Compound & Space group & Case & Theory & Average volume per atom [Å³ per atom] & experiment \\
\hline
rhombohedral Bi2Te3 & R-3m & +1.5% uniaxial strain along [11-20] & r²SCAN+rVV10 & 35 & unstrained Bi2Te3 (R-3m): volume = 33.95 Å³/atom (diffraction) \\
IrPt2 & Immm & - & DFT-r2SCAN & 15 & - \\
Sm2Rh6BC & Fm-3m & - & MACE-MPA-0 (machine-learned potential) & 15 & - \\
ordered Hf0.5Ti0.5Ru & Fm-3m & +1.2% isotropic strain within the (001) plane & DFT-r2SCAN & 16 & - \\
Ni6SiSb & P4/mmm & - & DFT-PBEsol & 11 & - \\
SrCa2LaRu & P4/mmm & - & DFT-HSE06 & 37 & - \\
SrMgHgN2 & I4mm & - & DFT-r2SCAN & 17 & - \\
NaZn2GaO4 & I-42m & - & PBEsol+U & 12 & - \\
MgGaAlSeSTe2 & P1 & - & SevenNet-0 (machine-learned potential) & 28 & - \\
SrCuSeF & P4/nmm & -2% [110] uniaxial strain & DFT-r2SCAN & 18 & unstrained SrCuSeF (P4/nmm): volume = 18.25 Å³/atom (diffraction) \\
GaAl2N3 & P-3m1 & +1% [11-20] uniaxial strain & DFT (LDA) & 9 & - \\
Fe8B3C & P422 & - & DFT-HSE06 & 10 & - \\